First-principles data

crystal, symmetry, case, functional, remark, result, experiment
InGa5SbAs5, P3m1, -, PET-OMAD-S (machine-learned potential), -, elastic stiffness c44 26.72 GPa; Poisson's ratio (Hill) 0.270; HV (empirical estimate) 4.723 GPa; isotropic aggregate VP 4.287 km/s; aggregate shear-wave velocity VS 2.406 km/s; θD from the mean sound velocity 274.2 K, -
CrCuTe2, P4/mmm, -, PET-OMat-S (machine-learned potential), -, elastic stiffness c44 12.02 GPa; Poisson's ratio (Hill) 0.335; isotropic aggregate VP 3.683 km/s; aggregate shear-wave velocity VS 1.834 km/s; θD from the mean sound velocity 218.4 K, -
MoNbN, P3m1, -, PET-OMat-S (machine-learned potential), -, elastic stiffness c44 51.77 GPa; Poisson's ratio (Hill) 0.341; isotropic aggregate VP 6.242 km/s; aggregate shear-wave velocity VS 3.064 km/s; θD from the mean sound velocity 432.8 K, -
ZrMoSiN, R3m, -, MACE-MPA-0 (machine-learned potential), -, elastic stiffness c44 45.85 GPa; Poisson's ratio (Hill) 0.334; isotropic aggregate VP 4.645 km/s; aggregate shear-wave velocity VS 2.322 km/s; θD from the mean sound velocity 319.1 K, -
hexagonal-diamond Ge, P63/mmc, -, DFT (PBEsol), -, elastic stiffness c44 37.50 GPa; Poisson's ratio (Hill) 0.217; HV (empirical estimate) 6.931 GPa; isotropic aggregate VP 4.900 km/s; aggregate shear-wave velocity VS 2.947 km/s; θD from the mean sound velocity 342.1 K, "Ge (Fd-3m): longitudinal speed of sound 5400 m/s, or 5.4 km/s (low frequency); Ge (cubic, Fd-3m): transverse speed of sound 3.2 km/s; Ge (diamond cubic, Fd-3m): Debye temperature 378 K (calorimetric, from low-temperature heat capacity); Ge (diamond, Fd-3m): Knoop hardness 780 kgf/mm² (300 K); Ge (phase not stated): Poisson's ratio 0.279 (73 to 420 K)"
CoRhAl, P3m1, -, SevenNet-0 (machine-learned potential), -, elastic stiffness c44 51.60 GPa; Poisson's ratio (Hill) 0.366; isotropic aggregate VP 5.450 km/s; aggregate shear-wave velocity VS 2.506 km/s; θD from the mean sound velocity 353.0 K, -
TiO2, P3221, -, rigid-ion Morse (force field), -, elastic stiffness c44 11.67 GPa; Poisson's ratio (Hill) 0.407; isotropic aggregate VP 7.031 km/s; aggregate shear-wave velocity VS 2.780 km/s; θD from the mean sound velocity 350.3 K, "TiO2 (rutile, P42/mnm): Poisson's ratio 0.28, longitudinal speed of sound 9.2 km/s (single crystal, 298 K, Hill average from single-crystal constants, Brillouin scattering), transverse speed of sound 5.138 km/s (single crystal, 298 K, Hill average from single-crystal constants, ultrasonic pulse); TiO2 (tetragonal): Debye temperature 760 K (single crystal)"
wurtzite CdSe, P63mc, -, SevenNet-0+D3(BJ) (machine-learned potential), -, elastic stiffness c44 10.08 GPa; Poisson's ratio (Hill) 0.395; isotropic aggregate VP 3.450 km/s; aggregate shear-wave velocity VS 1.436 km/s; θD from the mean sound velocity 157.8 K, "C44 13.17 GPa (single crystal, 298 K), Poisson's ratio 0.37, longitudinal speed of sound 3.68 km/s (polycrystal, 295 K, ultrasonic pulse-echo), transverse speed of sound 1540 m/s (hexagonal, class 6mm, piezoelectrically stiffened shear mode v4D), Debye temperature 181 K"
ordered MgS0.2Se0.8, R3m, -, PET-OMat-S (machine-learned potential), -, elastic stiffness c44 13.39 GPa; Poisson's ratio (Hill) 0.347; isotropic aggregate VP 4.742 km/s; aggregate shear-wave velocity VS 2.293 km/s; θD from the mean sound velocity 258.4 K, -
Al2AsSb, P3m1, -, PET-OMat-S (machine-learned potential), -, elastic stiffness c44 27.20 GPa; Poisson's ratio (Hill) 0.263; HV (empirical estimate) 4.834 GPa; isotropic aggregate VP 5.060 km/s; aggregate shear-wave velocity VS 2.871 km/s; θD from the mean sound velocity 317.6 K, -
NbBi, I41md, -, LAK, doubtful, elastic stiffness c44 20.17 GPa; Poisson's ratio (Hill) 0.340, -
InGaAlAs3, P3m1, -, PET-MAD-S 1.6+D3(BJ) (machine-learned potential), -, elastic stiffness c44 30.52 GPa; Poisson's ratio (Hill) 0.271; HV (empirical estimate) 5.219 GPa; isotropic aggregate VP 4.703 km/s; aggregate shear-wave velocity VS 2.637 km/s; θD from the mean sound velocity 301.7 K, -
Sn2InN, P63/mmc, -, MACE-MPA-0 (machine-learned potential), -, elastic stiffness c44 7.46 GPa, -
LuGa2AlO6, R3, -, MACE-MPA-0 (machine-learned potential), -, elastic stiffness c44 74.09 GPa; Poisson's ratio (Hill) 0.305; isotropic aggregate VP 6.380 km/s; aggregate shear-wave velocity VS 3.381 km/s; θD from the mean sound velocity 515.1 K, -
Ru2CoNi, P3m1, -, MACE-MPA-0 (machine-learned potential), -, elastic stiffness c44 103.7 GPa; Poisson's ratio (Hill) 0.271; isotropic aggregate VP 6.123 km/s; aggregate shear-wave velocity VS 3.431 km/s; θD from the mean sound velocity 488.1 K, -
ErZrC2, R-3m, -, SevenNet-0 (machine-learned potential), -, elastic stiffness c44 112.6 GPa; Poisson's ratio (Hill) 0.255; isotropic aggregate VP 6.376 km/s; aggregate shear-wave velocity VS 3.658 km/s; θD from the mean sound velocity 495.3 K, -
ordered CdSe0.5Te0.5, P3m1, -, DFT-LDA, -, elastic stiffness c44 12.22 GPa; Poisson's ratio (Hill) 0.372; isotropic aggregate VP 3.433 km/s; aggregate shear-wave velocity VS 1.551 km/s; θD from the mean sound velocity 167.4 K, -
Co2MoVSb4, P-6m2, -, PET-OMat-S (machine-learned potential), -, elastic stiffness c44 95.86 GPa, -
NbAs, I41md, -, r2SCAN meta-GGA, -, elastic stiffness c44 75.95 GPa; Poisson's ratio (Hill) 0.282; isotropic aggregate VP 6.046 km/s; aggregate shear-wave velocity VS 3.329 km/s; θD from the mean sound velocity 423.5 K, "Debye temperature 450 K (Weyl semimetal phase, single crystal, calorimetric, thermal relaxation calorimetry)"
Ga8P3NAs4, R3m, -, r2SCAN meta-GGA, doubtful, elastic stiffness c44 46.73 GPa; Poisson's ratio (Hill) 0.246; HV (empirical estimate) 7.700 GPa; isotropic aggregate VP 5.530 km/s; aggregate shear-wave velocity VS 3.208 km/s; θD from the mean sound velocity 389.2 K, -
alpha-cristobalite SiO2, P41212, -, r2SCAN meta-GGA, -, elastic stiffness c44 75.30 GPa, "C44 67.2 GPa (single crystal, Brillouin scattering)"
Sn6S5Se, P-3m1, -, DFT-LDA, -, elastic stiffness c44 56.21 GPa; Poisson's ratio (Hill) 0.259; isotropic aggregate VP 4.483 km/s; aggregate shear-wave velocity VS 2.557 km/s; θD from the mean sound velocity 295.5 K, -
Fe, Fm-3m, -, DFT (PBE), doubtful, elastic stiffness c44 241.7 GPa; Poisson's ratio (Hill) 0.251; isotropic aggregate VP 7.540 km/s; aggregate shear-wave velocity VS 4.349 km/s; θD from the mean sound velocity 662.3 K, "Fe (Im-3m): Poisson's ratio 0.29 (Armco iron), longitudinal speed of sound 5.96 km/s (bulk (plate) velocity), transverse speed of sound 3.22 km/s (soft iron); Fe (α, bcc, Im-3m): Debye temperature 467 K"
HfTi2V2N5, R3m, -, MACE-MPA-0 (machine-learned potential), -, elastic stiffness c44 143.2 GPa; Poisson's ratio (Hill) 0.288; isotropic aggregate VP 7.210 km/s; aggregate shear-wave velocity VS 3.930 km/s; θD from the mean sound velocity 611.5 K, -
B1 ZrN, -, -, DFT-LDA, -, elastic stiffness c44 130.5 GPa; Poisson's ratio (Hill) 0.249; isotropic aggregate VP 8.229 km/s; aggregate shear-wave velocity VS 4.758 km/s; θD from the mean sound velocity 697.2 K, "C44 138 GPa (rock salt), Poisson's ratio 0.22 (sound velocity), Debye temperature 515 K (B1, calorimetric, computed per mole of metal atoms only, low-temperature specific heat)"
Al2Pt, Fm-3m, on the lattice of Al2Cu, DFT (PBEsol), -, elastic stiffness c44 45.39 GPa; Poisson's ratio (Hill) 0.401; isotropic aggregate VP 5.388 km/s; aggregate shear-wave velocity VS 2.189 km/s; θD from the mean sound velocity 294.4 K, -
PbLa2Cu2O6, I4/mmm, -, SevenNet-0 (machine-learned potential), -, elastic stiffness c44 17.21 GPa; Poisson's ratio (Hill) 0.372; isotropic aggregate VP 4.770 km/s; aggregate shear-wave velocity VS 2.150 km/s; θD from the mean sound velocity 300.8 K, -
Be2HgZn3S6, P3m1, -, MACE-MPA-0+D3(BJ) (machine-learned potential), -, elastic stiffness c44 21.55 GPa; Poisson's ratio (Hill) 0.336; isotropic aggregate VP 5.123 km/s; aggregate shear-wave velocity VS 2.549 km/s; θD from the mean sound velocity 321.5 K, -
CoTiAl, I4mm, -, MACE-MPA-0 (machine-learned potential), -, elastic stiffness c44 63.32 GPa; Poisson's ratio (Hill) 0.328; isotropic aggregate VP 6.207 km/s; aggregate shear-wave velocity VS 3.143 km/s; θD from the mean sound velocity 436.4 K, -
Sc3AlO6, R3, -, MACE-MPA-0 (machine-learned potential), -, elastic stiffness c44 90.74 GPa; Poisson's ratio (Hill) 0.284; isotropic aggregate VP 8.767 km/s; aggregate shear-wave velocity VS 4.816 km/s; θD from the mean sound velocity 717.4 K, -
Al2NP, P3m1, -, DFT-LDA, -, elastic stiffness c44 50.25 GPa; Poisson's ratio (Hill) 0.292; HV (empirical estimate) 8.846 GPa; isotropic aggregate VP 8.449 km/s; aggregate shear-wave velocity VS 4.576 km/s; θD from the mean sound velocity 620.9 K, -
Sc2InGa2N5, R-3m, -, PET-OMat-S (machine-learned potential), -, elastic stiffness c44 85.18 GPa; Poisson's ratio (Hill) 0.275; isotropic aggregate VP 7.181 km/s; aggregate shear-wave velocity VS 4.003 km/s; θD from the mean sound velocity 594.0 K, -